Simulation summary

With rSCAN, we obtain for MoMn3Te4 (space group P-43m) (remark: doubtful) a magnetic moment of 1.38 μB per atom.

Calculations on Cu2CoS3 (space group Pmmn) (under uniaxial strain of +0.5% in the [001] direction) with r²SCAN yield a calculated bandgap energy of 0.00 eV.

With HSE06, we obtain for UAsS (space group I4/mmm) a D(E) averaged from about 0.2 eV below to about 0.2 eV above EF of 0.418 states/eV per atom, a near-EF spin polarization of 73.08 % and a largest on-site spin moment of 2.305 μ_B. As measured, UAsS (P4/nmm) has an ordered moment of 1.24 μB (for U, by neutron scattering).

Calculations on Ni2GaS3 (space group Cm) (Cm-type ordering) with PET-OMat-S (machine-learned potential) yield a transverse acoustic velocity vT in polycrystalline form of 2.812 km/s and a Debye temperature from elastic wave velocities of 366.0 K.

Calculations on TaWV2S8 (space group Pmm2) (no spin) with rev-vdW-DF2 yield a D(E) averaged from about 0.4 eV below to about 0.4 eV above EF of 0.606 states/eV per atom and an energy relative to the ferromagnetically initialized configuration of 9.19 meV per V atom.

With HSE06, we obtain for ScAl2N3 (space group Amm2) a calculated bandgap energy of 3.33 eV.

Calculations on InAl4AsPSb3 (space group P1) (P1 order with 60% unlike pairs) with LAK (remark: doubtful: it includes the strain energy of another functional's geometry) yield an enthalpy of formation of -0.34 eV per atom.

With PET-OMat-S (machine-learned potential), we obtain for La2Ni4Al3Si (space group P-4m2) (remark: without LO-TO splitting) a maximum zone-center phonon frequency (no LO-TO splitting) of 320 cm-1.

Calculations on SnPtS4 (space group P3m1) (-3% biaxial strain parallel to (0001)) with r2SCAN+rVV10 yield a hole conductivity effective mass (directional harmonic mean) of 1.388 m_e, an E_strain of 25.07 meV per atom and a mean biaxial stress (tension positive) of -6.461 GPa.

Calculations on WAlO4 (space group C2/m) with HSE06 yield a calculated bandgap energy of 2.34 eV.

Calculations on Hf4TiW (space group Amm2) with N12 yield a volume of 19.7 Å³ per atom.

With HISS, we obtain for TlVF6 (space group R-3) (on the lattice of TlCrF6) a calculated bandgap energy of 3.39 eV.

Calculations on B2 CoGa (at 15 GPa) with r²SCAN yield a D(E) averaged from about 0.2 eV below to about 0.2 eV above EF of 0.552 states/eV per atom and an average Fermi velocity of 2.860 10⁵ m/s.

With EAM (force field), we obtain for Ti3Ag2Al (space group P4/mmm) a bulk modulus B of 91 GPa.

With EAM (force field), we obtain for Ta2MoAl8Ni (space group P3m1) a second-order elastic constant C44 of 29.86 GPa, a VRH Poisson's ratio of 0.366, a vL (polycrystal) of 4.922 km/s, a transverse acoustic velocity vT in polycrystalline form of 2.260 km/s and a Debye temperature from elastic wave velocities of 298.5 K.

Calculations on BaCuTiH6 (space group F-43m) (under uniaxial strain of +1% in the [111] direction) with PET-OMat-S (machine-learned potential) yield an E_strain of 0.334 meV per atom and a uniaxial stress (tension positive) of 0.818 GPa.

With r²SCAN, we obtain for SbSeO (space group I4/mmm) a volume of 19.1 Å³ per atom.

With PET-OMat-S (machine-learned potential), we obtain for Mn2AlB2 MAB phase (space group Cmmm) (+2.4% biaxial strain in the (001) plane) an E_strain of 14.02 meV per atom and a mean biaxial stress (tension positive) of 9.798 GPa.

With GW (G0W0@r2SCAN), we obtain for Ga6Al2Se5S3 (space group P3m1) (at 3 GPa) a calculated bandgap energy of 1.68 eV.

With PBEsol, we obtain for Ba2P2O7 (space group C2/m) an enthalpy of formation of -2.80 eV per atom.

Calculations on Ba6Cr3O14 (space group P3) with r²SCAN yield a magnetic moment of 0.09 μB per atom.

Calculations on In4Al3Sb7 (space group R3m) (R3m-ordered, unlike-pair fraction 43%) with HSE06 yield a ρ_calc of 5.081 g cm⁻³, a mean distance to the closest neighbouring atom of 2.726 Å, a cell parameter a of 4.513 Å and a length of lattice vector c of 77.40 Å.

Calculations on LiMgPtPb (space group F-43m) with MACE-MPA-0 (machine-learned potential) yield a vL (polycrystal) of 3.245 km/s, a transverse acoustic velocity vT in polycrystalline form of 1.654 km/s and a Debye temperature from elastic wave velocities of 209.9 K.

Calculations on L12 Pt3Sn (space group Pm-3m) (uniaxial strain ∥ [111]: +2%, transverse dimensions constant) with r²SCAN yield a calculated bandgap energy of 0.00 eV.

With EAM (force field), we obtain for Pt2PdCo3 (space group P3m1) a minimum optical phonon frequency ω_min at the Γ point (imaginary modes negative) of 49.61 cm-1.

Calculations on TaAu (space group Cmme) with PBEsol yield an enthalpy of formation of -0.12 eV per atom.

With revTPSS, we obtain for Sr2HgGe (space group Pm-3m) a volume of 29.4 Å³ per atom.

With PET-OMat-S (machine-learned potential), we obtain for Nb4Ru2Mo3 (space group P-3m1) an enthalpy of formation of -0.14 eV per atom.

With r²SCAN, we obtain for Hg3ZnSTe3 (space group R3m) a volume of 31.4 Å³ per atom.

Calculations on Fe3Pt2PdNi6 (space group Pmm2) (at 10 GPa) with PBEsol yield a magnetic moment of 1.13 μB per atom.

With HSE06, we obtain for Mg2Co2Ge (space group P4/mbm) (remark: doubtful) a magnetic moment of 0.65 μB per atom.

With r²SCAN, we obtain for HfCuIr2Co2Al2 (space group P-4m2) (+1.5% biaxial strain in the (001) plane) a D(E) averaged from about 0.2 eV below to about 0.2 eV above EF of 0.329 states/eV per atom, an E_strain of 5.311 meV per atom and a mean biaxial stress (tension positive) of 4.330 GPa.